Within PET-MAD-S 1.6 (machine-learned potential), ZrHfGe2O8 (P2) (+1% biaxial strain in (100), no Poisson relaxation) is found to have an energy relative to the unstrained cell of 3.071 meV/atom and a mean in-plane stress, positive in tension of 3.960 GPa.
Within PET-MAD-S 1.6+D3(BJ) (machine-learned potential), Na3H6TaO7 (R3) (biaxial ε_∥ = +2.4%, (0001) plane) is found to have an energy relative to the unstrained cell of 2.760 meV/atom and a mean in-plane stress, positive in tension of 1.881 GPa.
SnGeS4 (P-3m1) was studied in rVV10 (remark: without LO-TO splitting), where its top optical phonon equals 353 cm-1.
ZnHg3Te4 (P-4m2) was studied in LDA, where its lattice constant a equals 4.477 Å, its lattice constant c equals 12.73 Å, its density equals 7.662 g/cm³, its mean distance to the nearest neighbour equals 2.728 Å, its shortest distance from Zn to its first shell of neighbours equals 2.636 Å and its longest distance from Zn to its first shell of neighbours equals 2.636 Å.
BaMgC2O6 (R-3m) (+2.25% biaxial strain in the (10-10) plane, other dimensions held) was studied in PBE+D3 (remark: doubtful), where its hole mass (harmonic mean over directions) equals 1.992 m_e.
CuSn2 (I4/mmm) was studied in PBE+D3(BJ), where its calculated band gap equals 0.00 eV.
ZrHf3O8 (P-4m2) was studied in AM05, where its calculated smallest direct gap equals 4.265 eV.
Ga2NP (P3m1) (ordered, space group P3m1, 38% unlike pairs) was studied in PBE, where its volume equals 16.1 Å³/atom.
As measured, SnSO4 (Pnma) has a = 8.799, b = 5.319, c = 7.115 Å (diffraction, on the paper's own axes) and a density of 4.15 g/cm³ (orthorhombic, 298 K). Within rVV10, SnSO4 (Pnma) is found to have a lattice constant a of 8.583 Å, a lattice constant b of 5.475 Å, a lattice constant c of 7.073 Å, a density of 4.292 g/cm³, a mean distance to the nearest neighbour of 1.647 Å and a shortest distance from O to its first shell of neighbours of 1.481 Å.
ZnCdS2 (P-4m2) was studied in PBEsol, where its lowest optical phonon at the zone centre (negative if imaginary) equals 61.84 cm⁻¹, its mean electronic relative permittivity equals 6.269 and its long-wavelength refractive index (mean over directions) equals 2.504.
Within HSE06, SmSbTe (P4/nmm) (+2.25% [110]/[001] shear strain) (remark: doubtful: the run may have ended in a false, metastable or unconverged electronic or spin state) is found to have a largest spin moment on one atom of 5.036 μB.
RhBaSrO4 (I4mm) was studied in PBEsol, where its volume equals 14.3 Å³/atom.
Zr2AlKO6 (Amm2) was studied in SevenNet-l3i5 (machine-learned potential) (remark: without LO-TO splitting), where its top optical phonon equals 839 cm-1.
Measurements on GaS (P63/mmc) find a volume of 21.57 Å³/atom (diffraction). beta-GaS was studied in PBE+D3(BJ), where its volume equals 21.6 Å³/atom.
Within PBE+U, LuEu2Rh2Si3 (Cmcm) is found to have an energy of formation of -0.74 eV/atom.
Within PET-OMat-S (machine-learned potential), NiPdPtFe (R3m) is found to have an energy of formation of -0.04 eV/atom.
Sb2GaP3 (P3m1) was studied in HSE06@PBE, where its calculated band gap equals 0.56 eV.
Pd6Ge2Si (P-6) was studied in r2SCAN, where its lattice constant a equals 6.602 Å, its lattice constant c equals 3.540 Å, its density equals 10.09 g/cm³, its mean distance to the nearest neighbour equals 2.482 Å, its shortest distance from Si to its first shell of neighbours equals 2.467 Å and its longest distance from Si to its first shell of neighbours equals 2.561 Å.
Within PBE+D3, SrCaO2 (P-6m2) (-1% uniaxial strain along [1-100]) is found to have a volume of 15.5 Å³/atom.
Within PBE, Al4MoTi (F222) is found to have a volume of 16.0 Å³/atom.
Al (Fm-3m) was studied in revPBE, where its density of states within about 0.2 eV of the Fermi level equals 0.410 states/eV per atom and its mean Fermi velocity equals 14.27 10⁵ m/s.
InSe (P63/mmc) (started as wurtzite) was studied in optB88-vdW (remark: doubtful: it includes the strain energy of another functional's geometry), where its energy relative to the P63/mmc structure equals 152.8 meV/atom.
cubic GeTiO3 was studied in r2SCAN+rVV10, where its mean electron mass equals 0.29 m_e.
Within PBEsol, an atomically thin sheet of NbS2 is found to have a lattice constant a of 3.300 Å, a mean distance to the nearest neighbour of 2.460 Å, a height between the outermost atoms of 3.113 Å, a shortest distance from Nb to its first shell of neighbours of 2.460 Å and a longest distance from Nb to its first shell of neighbours of 2.460 Å.